SrZrO3 [Pnma]; r2SCAN+rVV10; compression modulus 164 GPa [experiment: bulk modulus = 157 GPa (powder, quoted from McKnight et al. and Knight and Bull)]
NiIn36Te17Se18 [P3m1]; HSE06 hybrid DFT; calculated bandgap 0.86 eV
K2SnSe3 [P-1]; derived from HSE06, and from the study of self-trapping (r2SCAN, with the carrier's self-interaction removed), with any spin-orbit correction; calculated bandgap with any SOC correction, minus the depth of the hole polaron level 0.95 eV
HfCoSi [Pnma]; r2SCAN meta-GGA; calculated density 10.25 g/cm3; ΔE vs. competing phases -50 meV atom⁻¹; cohesive energy per atom 6.06 eV per atom; Fermi-level density of states 0.40 per eV per atom
Pd4Ge [P-1]; revTPSS; calculated density 11.39 g/cm3; Fermi-level density of states 0.52 per eV per atom
Nb2NiSi2 [Immm]; r2SCAN meta-GGA; average volume per atom 14.1 Å³/atom
La2Pd4Ga3(041) surface [Cmce]; r2SCAN meta-GGA; WF 3.48 eV
klockmannite CuSe(0001) surface [P63/mmc]; r2SCAN meta-GGA; surface energy per unit area 0.33 J/m^2
Sr2AlSbO6 [Fm-3m]; HSE06 hybrid DFT; formation enthalpy -2.59 eV per atom
Ho3ScO6 [R-3]; r2SCAN meta-GGA; calculated density 7.63 g/cm3; ΔE vs. competing phases -7 meV atom⁻¹
ordered Mg0.5Cd0.4375Zn0.0625O [P-1]; r2SCANh; calculated bandgap 3.03 eV
ZrNiSn half-Heusler; r2SCAN+rVV10; magnetic moment per atom 0.00 μB per atom
Sc12Cu5In(111) surface [Immm]; r2SCAN meta-GGA; WF 3.57 eV
olivine-type Ca2SnS4; r2SCAN+rVV10; formation enthalpy -1.62 eV per atom
Cs2RbAs2Cl9 [P-3m1]; r2SCAN+rVV10; magnetic moment per atom 0.00 μB per atom
Sc7Ru2Te2 [Imm2]; r2SCAN meta-GGA (remark: the magnetic order is undecided); largest local moment 0.38 Bohr magnetons; magnetization 0.07 T; modulus of the electron spin polarization P(EF) 16 %
La4Pt2Bi [I-42d]; r2SCAN meta-GGA; calculated bandgap 0.00 eV
MgPdTe(100) surface [F-43m]; RPBE; ΔE_H (RPBE) 0.46 eV
In2TeSe2 [I41md]; r2SCAN+rVV10; calculated density 5.05 g/cm3; ΔE vs. competing phases 9 meV atom⁻¹; cohesive energy per atom 3.22 eV per atom
Pd13B2 [P-1], (-212) surface; r2SCAN meta-GGA; surface energy per unit area 1.66 J/m^2
Mg2Mn3O8 [C2/m]; r2SCAN meta-GGA; largest local moment 2.52 Bohr magnetons; magnetization 0.00 T; energy change from FM to the most stable non-FM ordering -11 meV per magnetic atom
LaPd2Au [Pmma]; r2SCAN meta-GGA; mean E_vac for a set of vacancies 0.97 eV
Co2VSe3 [P21/m]; r2SCAN+rVV10; calculated density 5.80 g/cm3; ΔE vs. competing phases 80 meV atom⁻¹; cohesive energy per atom 4.33 eV per atom; Fermi-level density of states 0.12 per eV per atom
La2MgNbO6 [P21/c]; r2SCAN meta-GGA; shear modulus 70 GPa; Young's modulus 183 GPa